Q: What does PW91 give for bismuth oxyselenide (I4/mmm)?
A: The average electron effective mass is 0.17 mₑ.
Measurements on Bi2O2Se (I4/mmm) find an electron mass of 0.14 m_e (body-centred tetragonal, single crystal, in the basal plane, 10 K, ARPES).

Q: What does MS2 give for indium monochloride (Cmcm)?
A: The average electron effective mass is 0.24 mₑ.

Task: estimate the PBEsol+D3(BJ) result for Li3Sb (Fm-3m).
Answer: average electron effective mass 0.38 mₑ

Q: What does GLLB-SC give for ordered Sn₀.₅Si₀.₅O₂ (I-4) (uniaxial [001] strain of -2.4%)?
A: The average electron effective mass is 0.67 mₑ.

Q: What does DFT (PBEsol) give for ScYN₂ (R3m) (in the ScInN₂ lattice)?
A: The average electron effective mass is 0.94 mₑ.

Task: estimate the SCAN result for zinc-blende indium monophosphide (F-43m).
Answer: average electron effective mass 0.07 mₑ
Experimentally, InP (F-43m) has an electron mass of 0.077 m_e (at Γ).

Task: estimate the WC result for LiYS₂ (R-3m).
Answer: average electron effective mass 0.43 mₑ

Q: What does r2SCAN meta-GGA give for B2NP (P3m1)?
A: The average electron effective mass is 0.41 mₑ.